Computed values

Cd1 Fe2 P1 Si1 (space group I4mm) was studied in r2SCAN+rVV10, where its average volume per atom equals 13.4 A^3/atom. Fe2 Ga1 Y2 (space group Immm) was studied in r2SCAN meta-GGA, where its density of electronic states g(E) within roughly 0.2 eV on either side of the Fermi level equals 0.793 states/eV per atom, its spin polarization near EF equals -23.91 % and its maximum local spin moment equals 2.471 μB. Ba2 O6 Y1 Zr1 (space group C2/m) (+2.4% biaxial strain in (001), no Poisson relaxation) was studied in MACE-MPA-0 (machine-learned potential) (remark: without LO-TO splitting), where its highest optical phonon frequency at Γ equals 628 cm⁻¹. MoW2H3 (space group Cmcm) was studied in r2SCAN+SOC, where its average volume per atom equals 8.8 A^3/atom. Gd1 Ir3 Pt2 (space group P6/mmm) was studied in r2SCAN meta-GGA, where its average volume per atom equals 17.6 A^3/atom. WRuIrCu (space group Pmmm) was studied in DFT (PBEsol), where its Poisson's ratio (Hill) equals 0.324, its longitudinal wave speed cL in a polycrystal equals 5.340 km s⁻¹, its transverse sound velocity vt of the polycrystalline aggregate equals 2.725 km s⁻¹ and its Debye characteristic temperature from elastic data equals 380.4 K. Within DFT (PBEsol), Ga2 La1 Ni4 Y1 (space group P6̄m2) (remark: without LO-TO splitting) is found to have a highest optical phonon frequency at Γ of 254 cm⁻¹. ordered Ga₂Si₀.₅Ge₀.₅S (space group I4̄) was studied in DFT-LDA (remark: doubtful: it includes the strain energy of another functional's geometry), where its formation energy per atom equals -0.32 eV per atom. Within MACE-MPA-0 (machine-learned potential), Pt2Au3 (space group R-3m) (+2% biaxial strain in the (0001) plane) is found to have an average volume per atom of 17.2 A^3/atom. ordered Ge₀.₂₅Si₀.₇₅C (space group P4̄m2) was studied in WC, where its calculated lowest direct band-gap energy E_dir equals 1.455 eV. Within HSE06 hybrid DFT, InGaN2 (space group P3m1) (at 6 GPa) is found to have an average volume per atom of 13.0 A^3/atom. Within HSE06 hybrid DFT, Hf1 Ir2 Sc2 (space group P3̄m1) is found to have a density of electronic states g(E) within roughly 0.2 eV on either side of the Fermi level of 0.500 states/eV per atom. Within DFT (PBEsol), NaFeSe3 (space group R-3) is found to have a softest optical mode frequency at q = 0 (negative if unstable) of 42.61 cm⁻¹. Within PET-OMAD-S (machine-learned potential), Ag1 Hg1 Na1 Se1 Si1 Te3 (space group P1) (remark: without LO-TO splitting) is found to have a highest optical phonon frequency at Γ of 400 cm⁻¹. Ag2Sb2SeS5 (space group Cm) was studied in r2SCAN meta-GGA, where its nearest-neighbor distance averaged over Se atoms equals 2.237 angstrom and its nearest-neighbor distance averaged over S atoms equals 2.311 angstrom. Within r2SCAN meta-GGA, Cd2Zn3O5 (space group Cm) (+2.4% uniaxial strain along [100], other dimensions held) is found to have a strain energy Es of 4.857 meV atom⁻¹ and a uniaxial stress (tension positive) of 4.836 GPa. Experimentally, SiS2 (Ibam) has a cohesive energy of 4.21 eV per atom (heats of formation). CdI2-type SiS2 (space group P-3m1) was studied in AFQMC, where its E_coh per atom equals 4.262 eV per atom. Within CHGNet 0.3.0 (machine-learned potential), HfNbSi2O7 (space group C2) (on the lattice of HfVSi2O7) is found to have a softest optical mode frequency at q = 0 (negative if unstable) of 59.13 cm⁻¹. Ba1 Ge2 Mg2 (space group I4/mmm) was studied in DFT (PBEsol), where its resistivity ρ at 300 K equals 56.3 μΩ cm. Within DFT (PBEsol), MoPtNi2 (space group Pmm2) (remark: doubtful) is found to have a λe-ph of 0.294. Mn1 Ni1 (space group R3̄m) was studied in DFT (PBEsol) (remark: without LO-TO splitting), where its highest optical phonon frequency at Γ equals 315 cm⁻¹. Experimentally, unstrained Co2MnGa (L21, Fm-3m) has an ordered moment of 3 μB (for Mn). full-Heusler Co₂MnGa (+4.5% uniaxial deformation along [111]) was studied in MS-PBEl, where its density of electronic states g(E) within roughly 0.2 eV on either side of the Fermi level equals 0.618 states/eV per atom, its mean magnitude of the group velocity on the Fermi surface equals 2.257 10⁵ m/s, its spin polarization near EF equals 46.75 %, its maximum local spin moment equals 2.867 μB, its strain energy Es equals 22.59 meV atom⁻¹ and its uniaxial stress (tension positive) equals 13.63 GPa. Within HSE06 hybrid DFT, H4 Pd1 Sr1 (space group Immm) (applied [001]–[100] shear of +3%) is found to have a calculated lowest direct band-gap energy E_dir of 3.287 eV, a strain energy Es of 0.283 meV atom⁻¹ and a τ of 0.244 GPa. Within DFT-LDA, Ba2 O9 Sc4 Sr1 (space group R3̄m) is found to have a formation energy per atom of -3.83 eV per atom. Al1 La1 S2 (space group P2₁/m) was studied in vdW-DF-C09, where its effective mass of electrons equals 0.39 mₑ. ordered Mg₀.₂₅Cd₀.₅Hg₀.₂₅Se (space group I4̄2m) was studied in OFR2, where its formation energy per atom equals -0.71 eV per atom. Within DFT (PBEsol), ordered In₀.₂₅Ga₀.₅Al₀.₂₅Sb (space group P4̄2m) (+2% equibiaxial strain in (001)) is found to have a strain energy Es of 4.795 meV atom⁻¹ and an average of the two in-plane principal stresses (tension taken as positive) of 1.280 GPa. Within DFT (PBEsol), Nb1 Ni1 (space group Pmma) is found to have a density of electronic states g(E) within roughly 0.2 eV on either side of the Fermi level of 1.073 states/eV per atom, a mean magnitude of the group velocity on the Fermi surface of 3.096 10⁵ m/s, a direction-averaged Drude plasma frequency of 5.399 eV and an orientationally averaged ρλ figure of merit of 7.391 10⁻¹⁶ Ω m². Cu4 Ru1 Ti1 (space group F4̄3m) was studied in PET-MAD-S 1.6 (machine-learned potential), where its bulk elastic modulus equals 171 GPa. Co1 Cu1 Ni1 Ta1 (space group Pmmm) was studied in PET-OMat-S (machine-learned potential), where its formation energy per atom equals -0.07 eV per atom. In the lab, unstrained ZnAl2Se4 (I-4) shows a band gap of 3.52 eV (13 K, optical energy gap). ZnAl2Se4 (space group I-42m) (+2% biaxial strain in the (110) plane, other dimensions held) was studied in HSE06 hybrid DFT, where its calculated lowest direct band-gap energy E_dir equals 2.813 eV, its strain energy Es equals 6.327 meV atom⁻¹ and its average of the two in-plane principal stresses (tension taken as positive) equals 2.005 GPa. Al4 Ca3 Cd2 (space group P6̄2m) was studied in r2SCAN meta-GGA, where its calculated VBM–CBM gap equals 0.00 eV.